- triclinic ordered Hf0.5Zr0.5Cl4 (No. 2), -3.6% biaxial strain in the (100) plane: optB88-vdW effective mass of electrons 4.24 m_0
- monoclinic SiGe2N4 (No. 11), +2.25% shear strain between [001] and [010]: PBE+D3 effective mass of electrons 0.36 m_0
- orthorhombic Si2N2O (No. 36), +2% uniaxial strain along [001], other dimensions held: MS2 effective mass of electrons 0.45 m_0
- Ba3SeTe2 (P-6m2): DFT-LDA effective mass of electrons 0.52 m_0
- monoclinic ordered Mg0.5Zn0.5SiN2 (No. 7), at 5 GPa: DFT-LDA effective mass of electrons 0.36 m_0
- monoclinic ordered GeSe0.75Te0.25 (No. 6): DFT-LDA (remark: doubtful) effective mass of electrons 0.27 m_0
- rock-salt AgCl (Fm-3m), +0.5% biaxial strain in the (001) plane: TASK effective mass of electrons 0.30 m_0 [experimental value: unstrained AgCl (Fm-3m): electron mass = 0.302 m_e]
- monoclinic ordered GeS0.25Te0.75 (No. 6): optB88-vdW (remark: doubtful) effective mass of electrons 0.18 m_0
- rhombohedral ordered YGa0.5In0.5N2 (No. 160): DFT (PBEsol) effective mass of electrons 0.32 m_0
- orthorhombic ordered Hf0.5Zr0.5O2 (No. 59), +2% biaxial strain in the (001) plane, other dimensions held: DFT (PBEsol) effective mass of electrons 0.86 m_0
- trigonal ordered In0.25Ga0.75Se0.75S0.25 (No. 156), -2% biaxial strain in the (0001) plane: DFT (PBEsol) effective mass of electrons 0.13 m_0
- trigonal YGaAl2N4 (No. 156): PW91 effective mass of electrons 0.23 m_0
- h-BN (P63/mmc), +1% uniaxial strain along [1-100]: GFN1-xTB (tight binding) effective mass of electrons 0.72 m_0
- rhombohedral ordered In0.5Ga1.5O3 (No. 146), on the lattice of Al3InO6: mBJ effective mass of electrons 0.33 m_0
- orthorhombic ordered Sn0.25Ge0.25Si0.5O2 (No. 35), +1.6% biaxial strain in the (100) plane: DFT (PBEsol) effective mass of electrons 0.28 m_0
- tetragonal KClF4 (No. 140): DFT (PBEsol) effective mass of electrons 1.58 m_0
- monoclinic ordered Cd0.25Hg0.25Zn0.5S (No. 8), -3.6% biaxial strain in the (010) plane: DFT (PBEsol) effective mass of electrons 0.11 m_0
- rhombohedral Na2TeCl3Br3 (No. 160): DFT (PBEsol) effective mass of electrons 0.44 m_0
- Cd2Mg6S5Se3 (P3m1), +1.5% biaxial strain in the (0001) plane: DFT (PBEsol) effective mass of electrons 0.20 m_0
- 14H-SiC, +0.8% biaxial strain in the (0001) plane: PBE+D3(BJ) effective mass of electrons 0.46 m_0 [experimental value: unstrained SiC (phase not stated): electron mass = 0.6 m_e (mean value)]
- PbSnI6 (R3), -2.4% uniaxial strain along [11-20], other dimensions held: PBEsol+D3 (remark: doubtful) effective mass of electrons 0.90 m_0
- Al4SbAs3 (P-43m): DFT (PBE) effective mass of electrons 0.13 m_0
- rhombohedral ordered K0.5Li0.5TaO3 (No. 155): DFT (PBEsol) effective mass of electrons 0.48 m_0
- tetragonal SrZn2PAs (No. 99): DFT (r2SCAN) effective mass of electrons 0.21 m_0
- monoclinic ordered LiTa0.5Nb0.5O3 (No. 5), +1% biaxial strain in the (100) plane: DFT (PBEsol) (remark: doubtful) effective mass of electrons 2.29 m_0
- orthorhombic PbSi2C3 (No. 44): DFT (PBE) effective mass of electrons 0.31 m_0
- tetragonal ordered Al0.5Ga0.5Sb (No. 115): DFT-LDA effective mass of electrons 0.11 m_0
- K2La2Sn3O10 (I4/mmm): DFT (PBE) effective mass of electrons 0.32 m_0
- rhombohedral Hf3SSe5 (No. 146): SCAN effective mass of electrons 0.50 m_0
- LiCa2LaTi4O12 (I4/mmm): DFT-LDA (remark: doubtful) effective mass of electrons 0.55 m_0
- α-Ga2O3 (No. 167), +1% uniaxial strain along [0001]: GLLB-SC effective mass of electrons 0.27 m_0 [experimental value: Ga2O3 (alpha (corundum, rhombohedral), R-3c): electron mass = 0.316 m_e (film, along c, infrared ellipsometry)]
- rhombohedral ScLaBiFeO6 (No. 146): DFT (PBE) (remark: doubtful) effective mass of electrons 2.94 m_0